Calculated properties

Q: What does PBEsol give for CsBrCl2 (space group P6_3/mmc, No. 194)?
A: The E_form is -1.17 eV atom⁻¹.

Q: What does PBEsol give for the lithium calcium germanide Li2CaGe (space group Fm-3m, No. 225)?
A: The E_form is -0.44 eV atom⁻¹.

Task: estimate the PBEsol result for LuPO4 (space group P4/nbm, No. 125).
Answer: E_form -2.96 eV atom⁻¹
Experiment gives LuPO4 (I41/amd) a formation enthalpy of -1956 kJ/mol (powder, 298.15 K, oxide-melt solution calorimetry).

Task: estimate the HSE06 result for the indium tin bismuth antimonide In4Sn4BiSb3 (space group P3m1, No. 156) (remark: doubtful: it includes the strain energy of another functional's geometry).
Answer: E_form 0.03 eV atom⁻¹

Task: estimate the SG4 result for La6InSn2 intermetallic (space group P-62m, No. 189) (remark: doubtful: it includes the strain energy of another functional's geometry).
Answer: E_form -0.54 eV atom⁻¹

Task: estimate the PET-MAD-S 1.6 (machine-learned potential) result for Ga7AlP2Sb6 (space group R3m, No. 160).
Answer: E_form -0.26 eV atom⁻¹

Task: estimate the HSE06 result for Ti7NbMo2Ni2 (space group I4mm).
Answer: E_form -0.06 eV atom⁻¹

Q: What does r2SCAN+rVV10 give for the nickel silicide Ni3Si (space group Pm-3m, No. 221)?
A: The E_form is -0.45 eV atom⁻¹.
When it is measured, the formation enthalpy is -149 kJ/mol (298 K).

Task: estimate the r2SCAN-L result for Ir2Rh7 intermetallic (space group P-31m, No. 162) (remark: doubtful: it includes the strain energy of another functional's geometry).
Answer: E_form -0.01 eV atom⁻¹

Task: estimate the rev-vdW-DF2 result for NbAu intermetallic (space group P4/mmm, No. 123) (remark: doubtful: it includes the strain energy of another functional's geometry).
Answer: E_form -0.13 eV atom⁻¹

Q: What does rVV10 give for BiSbSeTe2 (space group Cm, No. 8)?
A: The E_form is -0.24 eV atom⁻¹.

Q: What does HSE06 give for La3YSb4 (space group Cmmm) (remark: doubtful: it includes the strain energy of another functional's geometry)?
A: The E_form is -1.48 eV atom⁻¹.

Q: What does r2SCAN give for In2Al2AsSb3 (space group P1)?
A: The E_form is -0.29 eV atom⁻¹.

Task: estimate the r2SCAN result for ScHfSn intermetallic (space group P4/nmm, No. 129).
Answer: E_form -0.57 eV atom⁻¹

Task: estimate the PBEsol result for Ni8Zr7Ti intermetallic (space group I4/mmm, No. 139).
Answer: E_form -0.34 eV atom⁻¹

Task: estimate the MS-B86bl result for Cu2Al intermetallic (space group P-3m1, No. 164) (remark: doubtful: it includes the strain energy of another functional's geometry).
Answer: E_form -0.24 eV atom⁻¹
Experiment gives Cu2Al (phase not stated) a formation enthalpy of -16.5 kcal/mol (298 K).

Task: estimate the HSE06 result for the rubidium lithium bismuth chloride RbLi2BiCl6 (space group R-3, No. 148) (remark: doubtful: it includes the strain energy of another functional's geometry).
Answer: E_form -1.63 eV atom⁻¹

Task: estimate the PET-OMat-S (machine-learned potential) result for Ca8Cu3Ni intermetallic (space group Pm, No. 6).
Answer: E_form -0.12 eV atom⁻¹

Q: What does MACE-MPA-0 (machine-learned potential) give for the tantalum oxide Ta2O5 (space group C2/m, No. 12)?
A: The E_form is -2.93 eV atom⁻¹.
Experiment gives Ta2O5 (phase not stated) a formation enthalpy of -2100 kJ/mol (298 K).

Q: What does HSE06 give for Ta3In intermetallic (space group Pm-3n, No. 223) (remark: doubtful: it includes the strain energy of another functional's geometry)?
A: The E_form is 0.08 eV atom⁻¹.

Task: estimate the PBEsol result for Ir2PtNiAl4 (space group P4mm).
Answer: E_form -0.86 eV atom⁻¹

Q: What does MS0 give for Sb4ScBi3Se6Te6 (space group Pm, No. 6) (remark: doubtful: it includes the strain energy of another functional's geometry)?
A: The E_form is -0.37 eV atom⁻¹.

Task: estimate the SevenNet-l3i5 (machine-learned potential) result for Ca5MgTe4S2 (space group C2/m, No. 12).
Answer: E_form -1.63 eV atom⁻¹

Q: What does MACE-MPA-0 (machine-learned potential) give for Zr6Bi2SbO6 (space group Fmmm, No. 69)?
A: The E_form is -2.21 eV atom⁻¹.

Task: estimate the MS-B86bl result for Sr4CdInSnSi (space group Cm, No. 8) (remark: doubtful: it includes the strain energy of another functional's geometry).
Answer: E_form -0.44 eV atom⁻¹

Q: What does r2SCAN give for Ti2Ag intermetallic (space group I4/mmm, No. 139)?
A: The E_form is -0.06 eV atom⁻¹.
In the lab, it shows a formation enthalpy of -6.901 kJ/mol (powder, direct synthesis calorimetry).

Task: estimate the HSE06 result for alpha-NiMoO4.
Answer: E_form -1.82 eV atom⁻¹
In experiments on NiMoO4 (C2/m), the formation enthalpy is -251.3 kcal/mol, or -1.816 eV/atom (298 K).

Task: estimate the optB88-vdW result for Ti2WAl intermetallic (space group P4/mmm, No. 123) (remark: doubtful: it includes the strain energy of another functional's geometry).
Answer: E_form -0.28 eV atom⁻¹

Q: What does PBEsol give for AgAlSe2O8 (space group C2/m, No. 12)?
A: The E_form is -1.10 eV atom⁻¹.

Task: estimate the HSE06 result for the cesium thallium manganese chloride Cs2TlMnCl6 (space group Fm-3m, No. 225) (remark: doubtful: it includes the strain energy of another functional's geometry).
Answer: E_form -1.59 eV atom⁻¹

Task: estimate the PBEsol result for Pt3Ni7 intermetallic (space group C2/m, No. 12).
Answer: E_form -0.06 eV atom⁻¹
In the lab, Pt0.3Ni0.7 (alloy, Fm-3m) shows a formation enthalpy of -0.08096 eV/atom (298 K, solid solution, from solid Pt and Ni).

Q: What does MACE-MPA-0+D3(BJ) (machine-learned potential) give for In6Ga2Te5SeS2 (space group Cm, No. 8)?
A: The E_form is -0.37 eV atom⁻¹.